Calculated properties

CuIn in Pm-3m, no. 221 by DFT-PBE → V/N 17.9 Å^3/atom
In4SbP3 in P-43m, no. 215 by SevenNet-l3i5 (machine-learned potential) → V/N 28.8 Å^3/atom
Sr2HfTiO6 in P4/mmm, no. 123, under uniaxial strain of -2% in the [100] direction by SevenNet-0 (machine-learned potential) → V/N 13.1 Å^3/atom
NbSn2S3Se3 in P3m1, no. 156 by PBE+D3(BJ) → V/N 22.3 Å^3/atom
Cd2MoC2 in Imm2, no. 44 by DFT-PBEsol → V/N 18.0 Å^3/atom
Nb2SiC in P4/mmm, -1% biaxial strain in the (001) plane by DFT-PBEsol → V/N 13.6 Å^3/atom
In5P2As3 in R3m by PET-OMAD-S (machine-learned potential) → V/N 27.1 Å^3/atom
24R-SiC in R3m by PET-MAD-S 1.6 (machine-learned potential) → V/N 10.3 Å^3/atom; vs experimental value: volume 10.37 Å³/atom (24-layer polytype, diffraction)
InGaTe2 in P-6m2, no. 187 by PBE+D3(BJ) → V/N 32.6 Å^3/atom
SnZn3Hf4O12 in Im-3, no. 204, under uniaxial strain of +0.8% in the [110] direction by PET-OMat-S (machine-learned potential) → V/N 12.2 Å^3/atom
BaCaNI in Pmm2, no. 25, P = 2 GPa by PET-OMat-S (machine-learned potential) → V/N 32.4 Å^3/atom
MnFeCoSn in F-43m, no. 216, under uniaxial strain of -0.75% in the [110] direction by PET-OMat-S (machine-learned potential) → V/N 13.2 Å^3/atom
Ge3Si5 in Cmm2, no. 35, under uniaxial strain of +0.8% in the [010] direction by MACE-MPA-0 (machine-learned potential) → V/N 21.4 Å^3/atom
TiIrGe2 in Pmn21, no. 31 by AM05 → V/N 15.8 Å^3/atom
SnHgSeTe in R3m, no. 160 by DFT-PBEsol → V/N 26.5 Å^3/atom
InGa2N3 in R3 by SevenNet-0 (machine-learned potential) → V/N 13.1 Å^3/atom
Rb2LiFeF6 in R-3m, no. 166 by PBE+U → V/N 15.1 Å^3/atom; vs experimental value: volume 14.37 Å³/atom (diffraction)
Hf3VAlSi3 in Pm, no. 6, under uniaxial strain of +1.2% in the [010] direction by DFT-PBEsol → V/N 16.3 Å^3/atom
aragonite-type PbCO3 by DFT-PBE → V/N 14.1 Å^3/atom; vs experimental value: volume 13.50 Å³/atom (diffraction)
HfWN2 in P-6m2, no. 187, biaxially strained by -1% in the (10-10) plane by SevenNet-l3i5 (machine-learned potential) → V/N 11.2 Å^3/atom
HfZrC2O8 in I-4m2, no. 119, P = 1.5 GPa by SevenNet-0 (machine-learned potential) → V/N 9.6 Å^3/atom
Y2InGaO6 in P-6m2, no. 187 by DFT-PBEsol → V/N 13.2 Å^3/atom
NaCl-type LaSb by DFT (r2SCAN) → V/N 35.3 Å^3/atom; vs experimental value: volume 33.93 Å³/atom (diffraction)
brownmillerite Ba2In2O5 by DFT-PBEsol → V/N 16.8 Å^3/atom; vs experimental value: volume 16.97 Å³/atom (diffraction)
HfVO4 in I-4m2, no. 119, starting from the I-4m2 structure by MACE-MPA-0 (machine-learned potential) → V/N 12.8 Å^3/atom
GaAlNP in Pmm2, -1% uniaxial strain along [100] by MACE-MPA-0 (machine-learned potential) → V/N 15.3 Å^3/atom
monoclinic BaBiO3 in C2/m, +1% biaxial strain in the (100) plane by DFT-PBE → V/N 17.3 Å^3/atom; vs experimental value: unstrained BaBiO3 (C2/m): volume 16.51 Å³/atom (diffraction)
CdSnO2 in P4mm, no. 99, P = 1 GPa by SevenNet-0+D3(BJ) (machine-learned potential) → V/N 15.3 Å^3/atom
TaSn2ReS8 in P2/m by r2SCAN+D3(BJ) → V/N 21.6 Å^3/atom
ScGe2SbSe5 in P3m1, no. 156 by rev-vdW-DF2 → V/N 24.1 Å^3/atom
Li2NbBiO6 in R3, no. 146 by DFT-PBE → V/N 12.3 Å^3/atom
K2TeOF4 in Cmcm, at 1.5 GPa by DFT (r2SCAN) → V/N 16.4 Å^3/atom; vs experimental value: K2TeOF4 (Cmcm) at ambient pressure: volume 17.95 Å³/atom (diffraction)